According to r²SCAN, InRuO$_{4}$ [P2/c] has a volume of 11.6 Å³/atom.

At the r²SCAN level, La$_{2}$Zn$_{12}$Al$_{5}$ [R$\bar{3}$m] shows a volume of 16.8 Å³/atom.

According to r²SCAN, TiTaN2 [P4/mmm] has a volume of 10.1 Å³/atom.

According to r²SCAN, RbB$_{3}$O$_{5}$ [P2$_{1}$2$_{1}$2$_{1}$] has a volume of 12.5 Å³/atom. Measurements on it find a volume of 12.39 Å³/atom (diffraction).

At the B3LYP level, Y4In3Al(AsO4)8 [I-42m] shows a volume of 12.8 Å³/atom.

According to r²SCAN+rVV10, CaPbTe2 [Fd-3m] has a volume of 33.4 Å³/atom.

At the r²SCAN level, Er$_{2}$Ni$_{2}$Au [Cmmm] (no spin) shows a volume of 18.3 Å³/atom.

According to r²SCAN, Ag$_{6}$In [C2/m] has a volume of 17.9 Å³/atom.

According to r²SCAN, Sr2Ni5Cu12 [R-3m] has a volume of 13.6 Å³/atom.

According to r²SCANh, Y$_{8}$Ti$_{4}$Sn$_{3}$SiO$_{28}$ [P2/m] has a volume of 11.8 Å³/atom.

At the r²SCAN+rVV10 level, Ca$_{5}$Si$_{2}$N$_{6}$ [C2/m] shows a volume of 14.0 Å³/atom. Experiment gives it a volume of 14.34 Å³/atom (293 K, diffraction).

At the r²SCAN level, Er$_{4}$Ni$_{3}$Ge [Pmm2] shows a volume of 19.9 Å³/atom.